{"formula": "orthorhombic Pca2_1 HfO2 with La and Sc on 6.25% and 6.25% of the cation sites and compensating V_O on 3.12% of the O sites", "case": "stress-free, one quasi-random Hf28La2Sc2O62 cell", "xc": "r2SCAN meta-GGA", "remark": "not checked against measurements", "a lattice parameter [Å]": 5.266, "b-axis length [Å]": 5.048, "c-axis length [Å]": 5.111}
{"formula": "Ba-substituted perovskite SrZrO3 (6 Ba on Sr sites per 8 formula units)", "case": "one quasi-random cell, stress-free, space group P21/m, pseudocubic axes a ≤ b ≤ c", "xc": "DFT-LDA", "remark": "not checked against measurements", "unit cell parameter a [Å]": 4.111, "cell length b [Å]": 4.115, "cell length c [Å]": 4.150, "unit-cell volume per formula unit (V/Z) [Å3]": 70.19, "mean bridging-anion bond angle between neighbouring octahedra [degrees]": 165.6, "maximum angular distortion of the unit cell from 90° [degrees]": 0.2}
{"formula": "wurtzite Al0.67Sc0.33N with 16.7% La on the cation sublattice", "case": "(0001) film at -1% biaxial strain, one quasi-random Al24Sc16La8N48 cell", "xc": "r2SCAN meta-GGA", "remark": "not checked against measurements", "a lattice parameter [Å]": 3.389, "c-axis length [Å]": 5.233}
{"formula": "GaN with 8.33% cation-site Gd doping in the layered-hexagonal (h-BN-type) phase, layers held planar", "case": "clamped to the wurtzite phase's (0001) plane at -3% biaxial strain, one quasi-random Ga44Gd4N48 cell", "xc": "r2SCAN meta-GGA", "remark": "not checked against measurements", "a lattice parameter [Å]": 3.145, "c-axis length [Å]": 6.129}
{"formula": "polar orthorhombic ZrO2 (space group Pca2_1) with 6.25% of the cations replaced by Ba and 6.25% by W", "case": "stress-free, one quasi-random Zr28Ba2W2O64 cell", "xc": "DFT-LDA", "remark": "not checked against measurements", "a lattice parameter [Å]": 5.235, "b-axis length [Å]": 5.070, "c-axis length [Å]": 5.085}
{"formula": "perovskite LaLuO3", "case": "(001) film at +1% biaxial strain, space group P21/m, pseudocubic axes a ≤ b", "xc": "DFT (PBEsol)", "remark": "not checked against measurements", "unit cell parameter a [Å]": 4.179, "cell length b [Å]": 4.179, "cell length c [Å]": 4.106, "unit-cell volume per formula unit (V/Z) [Å3]": 71.67, "mean bridging-anion bond angle between neighbouring octahedra [degrees]": 142.2, "maximum angular distortion of the unit cell from 90° [degrees]": 1.8}
{"formula": "polar orthorhombic (Pca21) ZrO2 with Se on 6.25% of the anion sites", "case": "stress-free, Zr32O60Se4 cell", "xc": "DFT (PBEsol)", "remark": "not checked against measurements", "a lattice parameter [Å]": 5.332, "b-axis length [Å]": 5.123, "c-axis length [Å]": 5.163}
{"formula": "wz-AlN:Ca,Ti with 16.7% Ca and 16.7% Ti as percentages of all cation sites", "case": "(0001) film at -2% biaxial strain, one quasi-random Al32Ca8Ti8N48 cell", "xc": "r2SCAN+rVV10", "remark": "not checked against measurements", "a lattice parameter [Å]": 3.185, "c-axis length [Å]": 5.191}
{"formula": "the 180° domain wall on (10-10) in wurtzite Al0.833Mg0.083Si0.083N", "case": "the zigzag inversion boundary IDB*, one random arrangement of 216 sites", "xc": "r2SCAN+rVV10", "a (single domain) [Å]": 3.109, "cell length c (monodomain) [Å]": 4.982}
{"formula": "PdBi", "sg": "P6_3/mmc", "xc": "DFT (PBEsol)", "unit-cell parameter a [Å]": 4.260, "unit cell dimension c [Å]": 5.626, "lab value": "a = 4.23, c = 5.69 Å (sobolevskite)"}
{"formula": "wurtzite Al0.75Sc0.25N with Ca on 2.08% of the cation sites and O on 2.08% of the anion sites", "case": "stress-free, one quasi-random Al35Sc12CaN47O cell", "xc": "r2SCAN meta-GGA", "remark": "not checked against measurements", "a lattice parameter [Å]": 3.234, "c-axis length [Å]": 5.025}
{"formula": "YPd2Si2", "sg": "I4/mmm", "xc": "DFT (PBEsol)", "unit-cell parameter a [Å]": 4.0952, "unit cell dimension c [Å]": 9.9142, "lab value": "a = 4.128, c = 9.857 Å (powder, X-ray diffraction)"}
{"formula": "Al5W", "sg": "P6_322", "xc": "DFT (PBEsol)", "unit-cell parameter a [Å]": 4.8751, "unit cell dimension c [Å]": 8.829}
{"formula": "wurtzite GaN with 4.17% B on the cation sublattice", "case": "(0001) film at 0% biaxial strain, one quasi-random Ga46B2N48 cell", "xc": "DFT-LDA", "remark": "not checked against measurements", "a lattice parameter [Å]": 3.127, "c-axis length [Å]": 5.100}
{"formula": "wz-AlN:Mg,Si with 4.17% Mg and 4.17% Si as percentages of all cation sites", "case": "stress-free, one quasi-random Al44Mg2Si2N48 cell", "xc": "HSE06 hybrid DFT", "remark": "not checked against measurements", "a lattice parameter [Å]": 3.107, "c-axis length [Å]": 4.972}
{"formula": "wurtzite AlN with Li on 4.17% of the cation sites and Ta on 4.17% of the cation sites", "case": "stress-free, one quasi-random Al44Li2Ta2N48 cell", "xc": "DFT-LDA", "remark": "not checked against measurements", "a lattice parameter [Å]": 3.113, "c-axis length [Å]": 4.941}
{"formula": "wurtzite ZnO with 8.33% Ca on the cation sublattice", "case": "(0001) film at -3% biaxial strain, one quasi-random Zn44Ca4O48 cell", "xc": "DFT (PBEsol)", "remark": "not checked against measurements", "a lattice parameter [Å]": 3.174, "c-axis length [Å]": 5.401}
{"formula": "LuZn2", "sg": "Imma", "case": "axes a < b < c", "xc": "r2SCAN meta-GGA", "unit-cell parameter a [Å]": 4.354, "b-axis length [Å]": 6.828, "unit cell dimension c [Å]": 7.467}
{"formula": "In-doped zinc-blende Ga0.75Sc0.25N (12.5% of cations replaced)", "case": "stress-free, one quasi-random Ga30Sc12In6N48 cell", "xc": "r2SCAN meta-GGA", "remark": "not checked against measurements", "a lattice parameter [Å]": 4.653}
{"formula": "WC-type TaN", "xc": "RPBE", "unit-cell parameter a [Å]": 2.964, "unit cell dimension c [Å]": 2.913, "lab value": "a = 2.925, c = 2.876 Å (δ, WC type, N-deficient, TaN0.80-TaN0.90)"}
{"formula": "polar orthorhombic (Pca21) ZrO2 with Si on 6.25% of the cation sites, with the dopants filling adjacent cation planes in turn, normal to the polar phase's c axis", "case": "stress-free, Zr30Si2O64 cell", "xc": "r2SCAN meta-GGA", "remark": "not checked against measurements", "a lattice parameter [Å]": 5.326, "b-axis length [Å]": 5.049, "c-axis length [Å]": 5.079}
{"formula": "ScPd", "sg": "Pm-3m", "xc": "DFT (PBEsol)", "unit-cell parameter a [Å]": 3.267, "lab value": "a = 3.283 Å (experimental lattice constant quoted from earlier work)"}
{"formula": "wurtzite Al0.67Sc0.33N co-doped with Si on 8.33% of cation sites and C on 8.33% of anion sites", "case": "stress-free, one quasi-random Al28Sc16Si4C4N44 cell", "xc": "r2SCAN meta-GGA", "remark": "not checked against measurements", "a lattice parameter [Å]": 3.270, "c-axis length [Å]": 4.974}
{"formula": "wz-Al0.67Sc0.33N:Zn,Si with 2.08% Zn and 2.08% Si as percentages of all cation sites", "case": "stress-free, one quasi-random Al30Sc16SiZnN48 cell", "xc": "DFT-LDA", "remark": "not checked against measurements", "a lattice parameter [Å]": 3.242, "c-axis length [Å]": 4.929}